{"formula": "orthorhombic ordered Hf0.5Ti0.5Si2", "sg": "F222", "case": "under biaxial strain of +1.2% in the (001) plane", "xc": "MACE-MPA-0 (machine-learned potential)", "volume [Å3/atom]": 15.4}
{"formula": "tetragonal InBi", "sg": "P4/nmm", "case": "+4.5% (100) biaxial strain, out-of-plane dimension fixed", "xc": "GGA-PBEsol", "average nearest-neighbour interatomic distance [angstrom]": 3.131, "minimum first-shell distance around In [angstrom]": 3.131, "longest In–neighbour distance in the first coordination sphere [angstrom]": 4.144}
{"formula": "Cu3PSe4", "sg": "Pmn21", "case": "+3% uniaxial strain along [100]", "xc": "SevenNet-l3i5 (machine-learned potential)", "elastic strain energy [meV atom⁻¹]": 2.445, "applied uniaxial stress (σ > 0 for tension) [GPa]": 1.243}
{"formula": "tetragonal WZnSi2", "sg": "I-4m2", "xc": "DFT-LDA", "ΔE_f [eV per atom]": 0.20}
{"formula": "monoclinic AgCdAlTe3", "sg": "Cm", "case": "+1.6% (001) biaxial strain, out-of-plane dimension fixed", "xc": "GW (G0W0@HSE06)", "calculated band-gap energy [eV]": 1.53}
{"formula": "antiperovskite Sc3InN", "xc": "DFT-LDA", "calculated band-gap energy [eV]": 0.00}
{"formula": "tetragonal K2PbTa2O7", "sg": "I4/mmm", "xc": "HSE", "density [g/cc]": 7.236, "average nearest-neighbour interatomic distance [angstrom]": 2.150, "cell parameter a [angstrom]": 3.987, "unit-cell parameter c [angstrom]": 21.93, "mean bond length between the Pb site and its 12 nearest neighbours [angstrom]": 2.803}
{"formula": "tetragonal BaV5O8", "sg": "P4/m", "xc": "GGA-PBEsol", "density of states N(E) averaged over approximately E_F ± 0.4 eV [states/eV per atom]": 0.351, "G_H [GPa]": 120.9, "isotropic Young's modulus in the Voigt–Reuss–Hill (VRH) scheme [GPa]": 301.5, "elastic stiffness c11 [GPa]": 314.1, "elastic stiffness c12 [GPa]": 131.7, "elastic stiffness c13 [GPa]": 97.76}
{"formula": "monoclinic ordered MnGe2Se0.5Te2.5", "sg": "C2/m", "xc": "SevenNet-0 (machine-learned potential)", "remark": "not the ground state", "G_H [GPa]": 24.41, "isotropic Young's modulus in the Voigt–Reuss–Hill (VRH) scheme [GPa]": 61.31, "Poisson's ratio from the Hill-averaged bulk and shear moduli": 0.256, "aggregate compressional wave velocity V_P [km s⁻¹]": 3.522, "polycrystalline transverse sound velocity [km s⁻¹]": 2.017, "elastic-constant Debye temperature T_D [K]": 225.9}
{"formula": "tetragonal LaAgSbF", "sg": "P4/nmm", "xc": "r²SCAN", "volume [Å3/atom]": 21.4}
{"formula": "2H-NbSe2", "sg": "P6_3/mmc", "xc": "GFN1-xTB (tight binding)", "volume [Å3/atom]": 17.8, "experimental value": "volume 21.44 Å³/atom (diffraction)"}
{"formula": "tetragonal ordered PbSe0.5Te0.5", "sg": "P4/mmm", "xc": "HSE", "calculated band-gap energy [eV]": 0.54, "experimental value": "PbSe0.5Te0.5 (alloy, Fm-3m): band gap 0.3 eV (300 K, optical gap)"}
{"formula": "tetragonal RbLi2CrO4", "sg": "I-42m", "case": "collinear AFM, moments changing sign from one (110) plane to the next", "xc": "r²SCAN", "magnetization M [μB/atom]": 0.00}
{"formula": "orthorhombic VCoGe", "sg": "Pnma", "xc": "MACE-MPA-0 (machine-learned potential)", "volume [Å3/atom]": 13.0}
{"formula": "monoclinic MgTiGe2O7", "sg": "C2", "xc": "rigid-ion Morse (force field)", "softest optical mode frequency at q = 0 (negative if unstable) [cm⁻¹]": -29.33}
{"formula": "LiCuZnHfS4", "sg": "P222", "case": "+1% uniaxial strain along [010]", "xc": "PET-MAD-S 1.6 (machine-learned potential)", "volume [Å3/atom]": 20.4}